{"compound": "Ca3P2", "space_group": "P-3m1", "system": "+2% uniaxial strain along [11-20]", "method": "PBE0", "calculated smallest direct gap [eV]": 2.814}
{"compound": "Fe3NiB4", "space_group": "Imm2", "method": "MACE-MPA-0 (machine-learned potential)", "volume [Å³ per atom]": 7.8}
{"compound": "Li2H", "space_group": "P-3m1, #164", "method": "SevenNet-0 (machine-learned potential)", "formation energy [eV per atom]": -0.27}
{"compound": "molybdenum(IV) selenide (MoSe2)", "space_group": "P21/m, #11", "method": "LDA", "calculated band gap [eV]": 0.00, "measured": "MoSe2 (2H, P63/mmc): band gap 1.09 eV"}
{"compound": "wurtzite InSb", "space_group": "P63mc", "method": "GGA-PBEsol", "remark": "doubtful", "shear modulus (Hill average) [GPa]": 19.77, "Young's modulus (Hill average) [GPa]": 51.40, "elastic constant C11 [GPa]": 71.36, "elastic constant C12 [GPa]": 32.91, "elastic constant C13 [GPa]": 22.84, "elastic constant C33 [GPa]": 85.36, "measured": "InSb (F-43m): shear modulus 23 GPa (isotropic average); InSb (zincblende, F-43m): Young's modulus 61.9 GPa (isotropic polycrystal average)"}
{"compound": "silicon(IV) oxide (SiO2)", "space_group": "Pna21, #33", "method": "optB88-vdW", "volume [Å³ per atom]": 13.1, "measured": "SiO2 (P3221): volume 12.54 Å³/atom (diffraction)"}
{"compound": "rock-salt carborundum", "space_group": "Fm-3m, #225", "system": "(001) plane strained biaxially by +1%", "method": "GGA-PBEsol", "volume [Å³ per atom]": 8.3, "measured": "unstrained SiC (R3m): volume 10.35 Å³/atom (diffraction)"}
{"compound": "metallic silver (Ag)", "method": "GGA-PBEsol", "density of states within about 0.2 eV of the Fermi level [states/eV per atom]": 0.263, "mean Fermi velocity [10⁵ m/s]": 14.19, "shear modulus (Hill average) [GPa]": 34.90, "Young's modulus (Hill average) [GPa]": 95.40, "elastic constant C11 [GPa]": 143.8, "elastic constant C12 [GPa]": 106.8, "measured": "shear modulus 28 GPa (single crystal), Young's modulus 75 GPa (293 K), C11 124 GPa (single crystal, 300 K), C12 89.7 GPa (single crystal, 293 K, isothermal)"}
{"compound": "RbVF3", "space_group": "P63/mmc, #194", "method": "GGA-PBE", "density [g/cm³]": 3.543, "mean distance to the nearest neighbour [Å]": 2.283, "lattice constant a [Å]": 6.059, "lattice constant c [Å]": 5.702, "mean distance from the F site to its 2 nearest neighbours [Å]": 2.094}
{"compound": "Sr2MnReSb4", "space_group": "I-4m2, #119", "method": "GGA-PBE", "calculated band gap [eV]": 0.00}
{"compound": "anti-Ruddlesden–Popper Ca4As2O", "space_group": "I4/mmm", "system": "+2% uniaxial strain along [001]", "method": "MACE-MPA-0 (machine-learned potential)", "volume [Å³ per atom]": 23.5}
{"compound": "cubic perovskite CaMoO3", "space_group": "Pm-3m, #221", "system": "under 12 GPa", "method": "PW91", "volume [Å³ per atom]": 11.6, "measured": "CaMoO3 (Pnma) at ambient pressure: volume 11.84 Å³/atom (diffraction)"}